crystal & space group & case & method & remark & electron effective mass [mₑ] & expt. \\
\hline
SnSi3O6 & R3 & - & r2SCAN+rVV10 & - & 1.43 & - \\
C4F6 & R-3m & at 1.5 GPa & rVV10 & doubtful & 4.46 & - \\
Hf2Ge2TiO10 & R3m & on the lattice of Hf2Zr2TiO10 & DFT-r2SCAN & - & 0.92 & - \\
sphalerite-type CdSe & - & +2.4% biaxial strain parallel to (110) & SCAN & - & 0.08 & CdSe (F-43m): electron mass = 0.119 m_e (film, doped, 10.5 nm, 4.2 K, cyclotron resonance) \\
monoclinic Ca$_2$Y$_3$ScO$_8$ & Cm, #8 & - & DFT-r2SCAN & - & 0.86 & - \\
Sr4PBiO & I4mm & - & vdW-DF-cx & - & 0.22 & - \\
SiCl2F3I & Cmce & at 0.5 GPa & r2SCAN+D3(BJ) & - & 1.65 & - \\
tetragonal SrSnO$_3$ & - & +1.5% biaxial strain parallel to (001) & N12 & - & 0.30 & - \\
C5H5Cl3Ti & P21/m & - & r2SCAN+D3(BJ) & doubtful & 4.32 & - \\
triclinic SrCaTi$_4$O$_{10}$ & P1, #1 & -3% biaxial strain parallel to (100) & DFT-PBEsol & - & 1.14 & - \\
monoclinic Ca$_2$Al$_3$GaTe$_8$ & C2, #5 & - & DFT-r2SCAN & - & 2.04 & - \\
cubic AlN & Fm$\bar{3}$m, #225 & -3% axial strain along [110] at fixed cross-section & DFT-r2SCAN & - & 0.36 & - \\